crystal & symmetry & system & functional & remark & result & experiment \\
\hline
AlMn₆Ge & #123 & - & DFT-r2SCAN & - & crystal density 6.79 g cm⁻³; energy relative to competing phases -9 meV/atom; E_coh 3.53 eV/atom; D(EF) 0.46 per eV per atom & - \\
BaO₆ & #15 & - & DFT-r2SCAN & - & net magnetization 0.6 Bohr magnetons per atom & - \\
FeMn₂Se₃ & #129 & - & DFT-r2SCAN & - & crystal density 5.51 g cm⁻³; energy relative to competing phases 61 meV/atom; E_coh 3.82 eV/atom; D(EF) 0.14 per eV per atom & - \\
Sn₃Ba₃N₄ & #107 & - & DFT-r2SCAN & - & site magnetic moment (max.) 0.16 μ_B; magnetic polarization J 0.00 T; unsigned degree of spin polarisation at EF 0.00 %; ferromagnetic stabilization energy relative to the lowest competing magnetic order -7 meV per magnetic atom & - \\
GaLa₃P₄ & #26 & - & r2SCAN+rVV10 & - & atomic volume 24 Å³/atom & - \\
FeSeF₇ & #14 & - & r2SCAN+U+rVV10 & - & atomic volume 14 Å³/atom & - \\
Ti₂CrO₆ & #113 & - & r2SCAN+U & the magnetic order is undecided & site magnetic moment (max.) 1.87 μ_B; magnetic polarization J 0.26 T; unsigned degree of spin polarisation at EF 100 %; ferromagnetic stabilization energy relative to the lowest competing magnetic order 1 meV per magnetic atom & - \\
Ti₂CdTe₄ & #227 & - & DFT-r2SCAN & - & shear modulus 17 GPa; modulus of elasticity 45 GPa & - \\
RuZr₄ & #87 & (110) surface plane & DFT-r2SCAN & - & surface energy per unit area 1.6 J m⁻² & - \\
V9InSn2 & Cmcm & - & DFT-PBEsol & - & compression modulus 150 GPa & - \\
Rh₂La & #141 & - & DFT-r2SCAN & - & enthalpy of formation -0.5 eV/atom & - \\
Sc₂CaSrO₅ & #11 & - & DFT-r2SCAN & - & calculated smallest direct band-gap energy Eg,dir 2.99 eV & - \\
AlBeMn₄B₄ & #47 & - & DFT-r2SCAN & - & shear modulus 147 GPa; modulus of elasticity 326 GPa & - \\
Rh₄Co₃FeSi₄ & #6 & double counting: fixed, bands: r2scan, kelvin: 600 & r2SCAN+DMFT at 600 K with a fixed double counting, paramagnetic & - & charge gap of the paramagnetic DMFT solution 0.0 eV; DMFT mass renormalization 1.44; linear specific-heat coefficient γ (DMFT, per f.u.) 24.5 mJ/(mol K²); largest long-time local moment (z component, paramagnetic DMFT) 0.58 μ_B; maximum root-mean-square z component of the instantaneous local moment in DMFT 1.77 μ_B & - \\
Mg₃B₂Te₆ & #167 & - & DFT-HSE06 & - & calculated smallest direct band-gap energy Eg,dir 1.55 eV & - \\
Ni₂CoV₃Si₃ & #14 & - & DFT-r2SCAN & - & compression modulus 173 GPa & - \\
Y₄Ge & #57 & - & DFT-r2SCAN & - & crystal density 4.74 g cm⁻³; energy relative to competing phases 81 meV/atom; E_coh 4.49 eV/atom; D(EF) 0.53 per eV per atom & - \\
CdCaSe₂ & #31 & - & DFT-r2SCAN & - & crystal density 4.66 g cm⁻³; energy relative to competing phases 25 meV/atom; E_coh 3.57 eV/atom & - \\
Al₄ZnRh₄Co₃ & #123 & - & DFT-r2SCAN & the magnetic order is undecided & net magnetization 0.0 Bohr magnetons per atom & - \\
YbSiBr₆ & #2 & - & r2SCAN+rVV10 & - & enthalpy of formation -1.4 eV/atom & - \\
Sn₃Te₂S₁₀ & #12 & - & r2SCAN+rVV10 & - & calculated smallest direct band-gap energy Eg,dir 1.39 eV & - \\
TiSb₂O₇ & #14 & ISPIN = 1 & r2SCAN+rVV10 & - & crystal density 6.04 g cm⁻³; E_coh 5.10 eV/atom & - \\
BiSnY₂ & #63 & - & DFT-r2SCAN & - & crystal density 7.08 g cm⁻³; energy relative to competing phases 14 meV/atom; D(EF) 0.34 per eV per atom & - \\
Ta13Sn3 & Pmmm & - & DFT-r2SCAN & - & net magnetization 0.0 Bohr magnetons per atom & - \\
SnCo₃Fe₂ & #12 & - & DFT-r2SCAN & - & site magnetic moment (max.) 2.79 μ_B; magnetic polarization J 1.66 T; unsigned degree of spin polarisation at EF 53 % & - \\
CuLi₅Sb₂O₈ & #2 & - & a learned potential, on a structure that the potential relaxed and DFT didn't & - & mean atomic volume of the structure optimised with a machine-learned potential and not with DFT 10.10 Å³/atom; energy of formation ΔEf from a machine-learned interatomic potential at the geometry optimized with that potential rather than DFT -1.896 eV/atom; MLIP energy above competing phases (MLIP-relaxed structure, no DFT relaxation) 57 meV/atom & - \\
epsilon-GaSe & - & - & r2SCAN+rVV10 & - & calculated energy gap 1.4 eV & band gap 2.0 eV (300 K) \\
AlFeSi & #129 & double counting: fixed, bands: r2scan, kelvin: 600 & r2SCAN+DMFT at 600 K with a fixed double counting, paramagnetic & - & charge gap of the paramagnetic DMFT solution 0.0 eV & - \\
Cr₂Mg₂S₅ & #26 & - & r2SCAN+rVV10 & - & atomic volume 18 Å³/atom & - \\
LiPN₂ & #122 & - & DFT-HSE06 & - & calculated smallest direct band-gap energy Eg,dir 6.02 eV & - \\
Mn₂WC & #63 & - & a learned potential, on a structure that the potential relaxed and DFT didn't & - & mean atomic volume of the structure optimised with a machine-learned potential and not with DFT 10.46 Å³/atom; energy of formation ΔEf from a machine-learned interatomic potential at the geometry optimized with that potential rather than DFT 0.050 eV/atom; MLIP energy above competing phases (MLIP-relaxed structure, no DFT relaxation) 145 meV/atom & - \\
Rb₂GeF₆ & #121 & - & DFT-r2SCAN & - & ion-clamped dielectric constant (r²SCAN) 1.78 & - \\